| Formula | Space group | Method | Volume per atom [A^3/atom] | lab value |
|---|---|---|---|---|
| Ca1 F2 | P42/mnm, no. 136 | DFT (PBEsol) | 16 | Ca1 F2 (Fm-3m): volume 13.58 Å³/atom (diffraction) |
| RhPtAg | P2/m | BEEF-vdW | 16 | - |